formula	space group	case	functional	remark	maximum zone-center phonon frequency (no LO-TO splitting) [1/cm]	lab value
monoclinic InB₄P₅	Cm, #8	-	PET-OMat-S (machine-learned potential)	without LO-TO splitting	734	-
rhombohedral B₂NP	R3m, #160	-2% equibiaxial strain in (0001)	GFN1-xTB (tight binding)	without LO-TO splitting	974	-
tetragonal CoRhAl₂	P4/mmm, #123	-	SevenNet-0 (machine-learned potential)	without LO-TO splitting	351	-
PbSn2Se3	P-3m1	-4.5% uniaxial strain along [0001]	SevenNet-l3i5 (machine-learned potential)	without LO-TO splitting	151	-
YScInN3	P3m1	+3% biaxial strain in the (0001) plane	DFT (PBE)	without LO-TO splitting	539	-
cubic Laves phase lanthanum dialuminide	Fd3̄m, #227	-	DFT (PBEsol)	without LO-TO splitting	327	-
rhombohedral magnesium germanium nitride (MgGeN₂)	R3m, #160	-	vdW-DF-cx	without LO-TO splitting	782	-
rhombohedral GaInAsBi	R3m, #160	-	DFT (PBE)	without LO-TO splitting	217	-
trigonal SnGe₃	P3m1, #156	[11̄00]–[112̄0] shear strain: +3%	PET-MAD-S 1.6 (machine-learned potential)	without LO-TO splitting	273	-
platinum disulphide (PtS₂)	-	2D sheet	DFT (PBE)	without LO-TO splitting	323	-
orthorhombic CuAuSn₈	C222, #21	-	SevenNet-0 (machine-learned potential)	without LO-TO splitting	131	-
trigonal Si₃Ge₂Sn	P3m1, #156	-	PET-MAD-S 1.6 (machine-learned potential)	without LO-TO splitting	471	-
rhombohedral Cd₂SeTe	R3m, #160	-2% equibiaxial strain in (0001)	DFT (PBE)	without LO-TO splitting	166	-
InSe	-	sheet, -0.5% biaxial strain in its plane	AM05	without LO-TO splitting	229	-
monoclinic Cd₄SSeTe₂	Pm, #6	+3% biaxial strain parallel to (001), zero out-of-plane strain	Stillinger-Weber (force field)	without LO-TO splitting	325	-
trigonal InGaN₂	P3m1, #156	uniaxial strain ε = -1.5% along [11̄00]	GFN1-xTB (tight binding)	without LO-TO splitting	468	-
trigonal V₅HfCN₅	P3m1, #156	-	PET-OMAD-S (machine-learned potential)	without LO-TO splitting	699	-
monoclinic Cu₂In₂S₃Se	C2, #5	uniaxial strain ε = +0.5% along [010]	DFT (PBEsol)	without LO-TO splitting	310	-
CaSe	Fm-3m	on the lattice of CaS	DFT (PBE)	without LO-TO splitting	219	unstrained CaSe (Fm-3m): highest zone-centre phonon = 168 cm⁻¹ (single crystal, infrared reflection)
rhombohedral Cu₂AgAl₂	R3̄m, #166	-	PET-OMat-S (machine-learned potential)	without LO-TO splitting	300	-
orthorhombic WMo	Cmmm, #65	-0.75% equibiaxial strain in (010)	DFT (PBE)	without LO-TO splitting	248	-
orthorhombic RuWO₅	Amm2, #38	-	CHGNet 0.3.0 (machine-learned potential)	without LO-TO splitting	737	-
CdCl2	R-3m	-	MACE-MPA-0+D3(BJ) (machine-learned potential)	without LO-TO splitting	229	-
trigonal GaAlN₂	P3m1, #156	uniaxial ε_[0001] = +2%, ε_⊥ = 0	DFT (PBEsol)	without LO-TO splitting	744	-